Calculated properties

SnLa2BaO6 (space group R-3, no. 148) was studied in DSH, where its theoretical minimum direct energy gap equals 6.779 eV.
Sc2Ba2O5 (space group Pbam, no. 55) (external pressure of 6 GPa) was studied in ωB97X, where its theoretical minimum direct energy gap equals 9.226 eV.
GeSiO3 (space group P2/c, no. 13) was studied in HSE, where its theoretical minimum direct energy gap equals 4.522 eV and its directionally averaged hole effective mass (harmonic mean) equals 3.488 m0.
Within HSE, GaAl3BP5 (space group Cm, no. 8) (uniaxial strain ε = -1% along [001]) is found to have a theoretical minimum direct energy gap of 1.779 eV, a strain energy E_s of 0.710 meV per atom and a uniaxial normal stress (compression negative) of -1.207 GPa.
Within HSE, Cd2Zn8Se3STe6 (space group Pm) is found to have a theoretical minimum direct energy gap of 1.020 eV.
In experiments on N2 (Pa-3), the optical gap is 8.5 eV (film, 6 K, VUV absorption). Within HSE06+D3, N (space group Immm) (at 3 GPa) is found to have a theoretical minimum direct energy gap of 9.311 eV and a directionally averaged hole effective mass (harmonic mean) of 3.525 m0.
C12Cl8N4S2 (space group C2/m, no. 12) (external pressure of 1 GPa) was studied in HSE06+D3, where its theoretical minimum direct energy gap equals 1.041 eV.
Within HSE06+D3(BJ), C16H24B2P2 (space group P-1, no. 2) is found to have a theoretical minimum direct energy gap of 5.069 eV.